Cd3Zn5S5Se3 (space group Cm), neutral Zn vacancy (site 4 of 5), 32-atom cell by HISS (remark: doubtful: the moment doesn't fit the electron count, so bands are partly filled on this k-mesh) => computed widest gap near the Fermi level 2.182 eV, computed gap between filled and empty levels 0.000 eV, net spin moment of the cell 1.5 μB, largest spin moment on one atom 0.318 μB
PtZrSSe3 (space group No. 6), neutral Pt antisite on the Zr site, 24-atom host supercell by HSE06+D3(BJ) => computed widest gap near the Fermi level 0.907 eV, computed gap between filled and empty levels 0.907 eV
scheelite-type BaMoO4 (space group I41/a) by GW (G0W0 from HSE06) => computed widest gap near the Fermi level 6.825 eV, computed gap between filled and empty levels 6.825 eV; vs measured: band gap 4.43 eV (Urbach fit of absorption edge)
AgKCsSb (space group No. 40), neutral Ag antisite on the K site, 32-atom host supercell by HSE06 => computed widest gap near the Fermi level 1.581 eV, computed gap between filled and empty levels 1.581 eV
Mn3Rb2Se4 (space group No. 72), neutral Mn monovacancy (site 2 of 2), 36-atom host supercell by HSE06 (remark: not the ground state) => computed widest gap near the Fermi level 2.177 eV, computed gap between filled and empty levels 0.000 eV, net spin moment of the cell 53 μB, largest spin moment on one atom 4.474 μB
monocalcium aluminate (space group No. 11), Al-site Hg (site 2 of 2), 1 out of 16 by HSE06 => computed widest gap near the Fermi level 3.522 eV, computed gap between filled and empty levels 1.901 eV, net spin moment of the cell 1 μB, largest spin moment on one atom 0.282 μB
Zn4Cd2S5Se (space group No. 6), Cd-site Al (next to 3 S and 1 Se), 1 out of 4 by PBEsol => computed widest gap near the Fermi level 1.416 eV, computed gap between filled and empty levels 0.000 eV
SrLi2AsH (space group No. 63), neutral H monovacancy, 40-atom host supercell by DD-RSH-CAM => computed widest gap near the Fermi level 1.432 eV, computed gap between filled and empty levels 1.432 eV, net spin moment of the cell 1 μB, largest spin moment on one atom 0.058 μB
RhRb4O5 (space group No. 79), O-site Cl (site 1 of 2), 1 out of 15 by HSE06 (remark: doubtful) => computed widest gap near the Fermi level 0.597 eV
SnK2Se3 (space group No. 2) by HSE06 => computed widest gap near the Fermi level 2.671 eV, computed gap between filled and empty levels 2.671 eV
4H-silicon carbide, Si-site Ag (site 1 of 2), 6.25% Ag doping by PBEsol0 (remark: doubtful) => computed widest gap near the Fermi level 1.190 eV, net spin moment of the cell 0.500 μB, largest spin moment on one atom 0.132 μB; vs measured: undoped SiC (4H, P63mc): band gap 3.26 eV (indirect)
NiNa4TeO6 (space group No. 2), neutral Na monovacancy (site 1 of 5), 48-atom host supercell by r2SCANh => computed widest gap near the Fermi level 2.557 eV, computed gap between filled and empty levels 0.495 eV, net spin moment of the cell 7 μB, largest spin moment on one atom 1.690 μB
AgSbO3 (space group C2/m), neutral O vacancy (site 2 of 2), 30-atom cell by GW (G0W0 from r2SCAN) => computed widest gap near the Fermi level 2.117 eV, computed gap between filled and empty levels 2.117 eV; vs measured: undoped AgSbO3 (phase not stated): band gap 2.58 eV
3R beta-CuCNS (space group R3m), Mo substituting for Cu, 1 in 8 by HSEsol (remark: doubtful: the run may have ended in a false, metastable or unconverged electronic or spin state) => computed widest gap near the Fermi level 0.691 eV, computed gap between filled and empty levels 0.000 eV; vs measured: CuCNS (β, R3m): optical gap 3.6 eV (p-type, absorption edge at 345 nm, diffuse reflectance)
MgMn2SnO6 (space group R3), S substituting for O (site 1 of 2), 1 in 24 by r2SCAN+rVV10 (remark: doubtful: the cells may be in different spin or electronic states, so their differences needn't come from the stated change) => computed widest gap near the Fermi level 0.483 eV, computed gap between filled and empty levels 0.483 eV
Zn6S3Se2Te (space group No. 21), neutral Se monovacancy, 24-atom host supercell by DD-RSH-CAM => computed widest gap near the Fermi level 2.671 eV, computed gap between filled and empty levels 2.671 eV